First-principles data

HSE06 hybrid DFT run on cubic Sr4Po3S [Pm-3m] finished: calculated direct band gap = 2.446 eV
DFT-LDA run on orthorhombic Rb2CdI3Cl [Immm] finished: m_e* = 0.42 m_0
r2SCAN+SOC run on hexagonal TaSnSe2 [P-6m2], -0.75% uniaxial deformation along [1-100] finished: DOS within ~0.2 eV of E_F = 0.387 states/eV per atom, average v_F = 5.339 10⁵ m/s
r2SCAN meta-GGA run on orthorhombic BeZn3SeTe2S [Pmm2] finished: static relative permittivity = 9.7
TM run on tetragonal TiNbCoSi2 [I-4m2], at 5 GPa finished: magnetic moment per atom = 0.39 μ_B/atom
B3LYP run on tetragonal Rb2MgGeTe4 [I-42m] finished: calculated direct band gap = 2.113 eV
SOGGA11-X run on trigonal Cd3HgSTe3 [P3m1], -1% uniaxial deformation along [11-20] finished: calculated direct band gap = 2.071 eV, strain-induced change in total energy = 0.498 meV/atom, uniaxial stress (+ tensile, − compressive) = -0.446 GPa
HSE06 hybrid DFT run on monoclinic Ca6S5 [C2/m] finished: cell length a = 6.959 Å, length of lattice vector b = 12.05 Å, lattice parameter c = 6.960 Å, ρ = 2.419 g/cc, mean NN distance = 2.841 Å, β (conventional cell) = 109.5 deg
PET-OMat-S (machine-learned potential) run on Ta8Co2SiGe [P422] finished: bulk modulus B = 203 GPa
HSE06 hybrid DFT run on orthorhombic Ti2MoRuN2 [Imm2] finished: calculated energy band gap = 0.00 eV
DFT-LDA run on YScAl2N4 [C2/m] (remark: doubtful: it includes the strain energy of another functional's geometry) finished: formation energy per atom = -1.71 eV atom⁻¹
DFT (PBEsol) run on In2Al4P5As [P3m1], on the lattice of Ga2Al4P5As finished: min. optical phonon freq. at Γ (imag. as negative) = 35.53 cm^-1, direction-averaged optical dielectric constant = 9.046, directionally averaged long-wavelength refractive index = 3.008, birefringence (n_e − n_o) = 0.035
GFN1-xTB (tight binding) run on orthorhombic WSi3C4 [Amm2], under biaxial strain of -3% in the (001) plane (remark: without LO-TO splitting) finished: highest phonon wavenumber at q = 0 (without LO–TO splitting) = 787 cm^-1
r2SCAN meta-GGA run on CsCl-type CoTi finished: ρ = 6.648 g/cc, mean NN distance = 2.588 Å, cell length a = 2.988 Å, average nearest-neighbor distance at the 12-coordinate Ti site = 2.721 Å [experiment: a = 2.986 Å (CsCl type)]
HSE06 hybrid DFT run on ZrAgGa2 [P4/mmm] (remark: without LO-TO splitting) finished: highest phonon wavenumber at q = 0 (without LO–TO splitting) = 220 cm^-1
HSE03 run on NaCl-type ZnSe, under biaxial strain of +2% in the (001) plane finished: min. optical phonon freq. at Γ (imag. as negative) = -72.33 cm^-1
HSE06 hybrid DFT run on MgCdTe2 [R3m], -3% uniaxial strain along [0001], other dimensions held finished: mean NN distance = 2.774 Å, shortest center-to-vertex distance in the Te coordination polyhedron = 2.755 Å, longest Te bond length in the first coordination shell = 2.813 Å
HSEsol run on cubic PtRhSi [F-43m] finished: calculated energy band gap = 0.00 eV
rVV10 run on monoclinic ZrTiPSe2 [P2/m] finished: atomic volume = 21.3 A^3/atom
r2SCAN+SOC run on hexagonal Mo2BSn [P6_3/mmc] finished: atomic volume = 15.0 A^3/atom
HSE06 hybrid DFT run on B8 AlP finished: min. optical phonon freq. at Γ (imag. as negative) = 182.8 cm^-1
EAM (force field) run on orthorhombic TaNi2Al [Immm] finished: atomic volume = 13.7 A^3/atom
HISS+SOC run on monoclinic Ge6Se5Te [C2/m] finished: calculated energy band gap = 0.41 eV
DFT (PBEsol) run on orthorhombic Mo3Rh5 [Amm2] finished: atomic volume = 14.0 A^3/atom
r2SCAN meta-GGA run on orthorhombic Sc2Mg [Cmcm] finished: atomic volume = 23.9 A^3/atom
optB86b-vdW run on monoclinic Zr2InC [Cm] finished: calculated energy band gap = 0.00 eV
DFT (PBEsol) run on orthorhombic ScPt2Ni [Cmmm] finished: magnetic moment per atom = 0.12 μ_B/atom
BEEF-vdW run on Ba2ZnO3 [Immm] finished: min. optical phonon freq. at Γ (imag. as negative) = -82.59 cm^-1
HSE06 hybrid DFT run on Cu2GeS3 [Imm2] (remark: doubtful) finished: calculated energy band gap = 0.64 eV [experiment: Cu2GeS3 (Cc): band gap = 1.59 eV (exciton photoluminescence)]
r2SCAN meta-GGA run on orthorhombic InB3Sb2As2 [Amm2], under biaxial strain of -4.5% in the (001) plane, other dimensions fixed (remark: without LO-TO splitting) finished: highest phonon wavenumber at q = 0 (without LO–TO splitting) = 656 cm^-1
r2SCAN meta-GGA run on monoclinic ordered Mg0.5Cd0.5Se [Cm] finished: average distance from Cd to its 4 nearest neighbors = 2.655 Å
MACE-MPA-0 (machine-learned potential) run on Mg4ScAg [P4/mmm] finished: elastic stiffness coefficient c44 = 40.64 GPa, Hill-averaged Poisson ratio = 0.305, v_L (polycrystal) = 4.837 km/s, S-wave velocity of the polycrystalline material = 2.560 km/s, Debye temperature from elastic constants = 305.9 K